Calculated properties

We ran DFT-PBEsol on AlGaSbAs (Pmm2) and found that its calculated density is 4.718 g/cm^3, its average nearest-neighbor distance ⟨d_NN⟩ is 2.526 angstrom, its cell length a is 4.179 angstrom, its lattice parameter b is 4.180 angstrom, its c-axis lattice parameter is 5.911 angstrom and its mean Sb-site bond distance (CN = 4) is 2.624 angstrom. We ran DFT-PBE on AlB2-type HfB2 (+1.5% uniaxial deformation along [0001]) (remark: without LO-TO splitting) and found that its ω_max(Γ) is 816 cm^-1. We ran DFT (LDA) on cubic Ca2HfZrO6 (Fm-3m) (under an applied pressure of 3 GPa) and found that its electron band mass is 0.48 m_e. When NbAl5 (P6322) (+0.8% uniaxial strain along [0001]) is calculated with PET-MAD-S 1.6 (machine-learned potential), the volume per atom is 16 Å³ per atom. When LiTaO3 (R3c) is measured, the volume is 10.57 Å³/atom (293 K, diffraction). We ran DFT-PBE on monoclinic LiTaO3 (C2/c) and found that its volume per atom is 12 Å³ per atom. We ran revPBE on hexagonal TaNbC2 (P-6m2) (-0.8% biaxial strain parallel to (0001)) and found that its volume per atom is 13 Å³ per atom. When tetragonal Fe2Ni3 (I4/mmm) is calculated with MACE-MPA-0 (machine-learned potential), the volume per atom is 11 Å³ per atom. We ran MACE-MPA-0+D3(BJ) (machine-learned potential) on NaLiTaNbSe6 (R3) and found that its elastic tensor component C11 is 63.60 GPa, its elastic tensor component C12 is 32.82 GPa, its elastic tensor component C13 is 33.51 GPa, its elastic tensor component C33 is 75.84 GPa and its elastic tensor component C44 is 0.72 GPa. In experiments on Na2O (Fm-3m) at ambient pressure, the volume is 14.25 Å³/atom (diffraction). When Na2O (Pn-3m) (at 2 GPa) is calculated with DFT (LDA), the volume per atom is 19 Å³ per atom. We ran DFT-PBEsol on trigonal Be2Cd2Se3Te (P3m1) and found that its calculated density is 5.322 g/cm^3, its average nearest-neighbor distance ⟨d_NN⟩ is 2.384 angstrom, its cell length a is 4.021 angstrom, its c-axis lattice parameter is 13.54 angstrom and its mean Be-site bond distance (CN = 4) is 2.380 angstrom. We ran SevenNet-0 (machine-learned potential) on a 2D sheet of C (isotropic in-plane strain of +1.2%) and found that its energy relative to the unstrained structure is 8.987 meV/atom and its mean normal membrane stress (tension positive) is 4.451 N/m. We ran DFT-PBE on BiTiO3 (Pm-3m) (at 6 GPa) and found that its volume per atom is 12 Å³ per atom. When IrTe2 (P-3m1) (+0.75% uniaxial strain along [11-20]) is calculated with PBE+D3(BJ), the near-Fermi-level density of states (DOS, window half-width ≈ 0.2 eV) is 0.570 states/eV per atom, the Fermi velocity averaged over the Fermi surface is 6.019 10⁵ m/s, the energy relative to the unstrained structure is 0.354 meV/atom and the uniaxial stress (tension positive) is 0.626 GPa. When monoclinic Li2FeV3O10 (Pm) is calculated with DFT (r2SCAN), the net magnetization is 0.3 μB/atom. When Al4B4Sb5As3 (P3m1) is calculated with DFT (r2SCAN) (remark: doubtful: it includes the strain energy of another functional's geometry), the formation energy per atom is 0.1 eV atom⁻¹. We ran PET-MAD-S 1.6 (machine-learned potential) on trigonal InGa3As2Sb2 (P3m1) (+2.4% biaxial strain parallel to (0001)) (remark: without LO-TO splitting) and found that its ω_max(Γ) is 248 cm^-1. We ran DFT (LDA) on orthorhombic NbPt2Si3 (Pmc21) and found that its volume per atom is 15 Å³ per atom. When trigonal SnPb3 (P3m1) (under an applied pressure of 1.5 GPa) is calculated with DFT (LDA), the volume per atom is 36 Å³ per atom. When Ge2Bi2Te5 (Cm) (+2% biaxial strain in the (010) plane) is calculated with DFT-PBE, the volume per atom is 35 Å³ per atom. We ran DFT-PBEsol on CuAu-ordered AlGaAs2 (+3% (110) biaxial strain, out-of-plane dimension fixed) and found that its energy relative to the unstrained structure is 18.17 meV/atom and its average in-plane stress (tensile positive) is 4.108 GPa. When monoclinic Ag3Cu3Sn2 (Pm) (-1% biaxial strain parallel to (001)) is calculated with PBE+D3, the computed electronic band gap is 0.0 eV. When orthorhombic PbO (Pmn21) is calculated with MS2 (remark: doubtful), the electron band mass is 0.26 m_e. When trigonal HfW5CN5 (P3m1) is calculated with DFT (LDA), the computed electronic band gap is 0.0 eV. When AlN (P63mc) is measured, the electronic permittivity is 4.6. When AlN (wurtzite, P63mc) is measured, the refractive index is 2.2 (300 K). When cubic AlN (Fm-3m) is calculated with PBE+D3, the direction-averaged optical dielectric constant is 5.129, the polarization-averaged long-wavelength refractive index is 2.265 and the n_e − n_o is 0.000.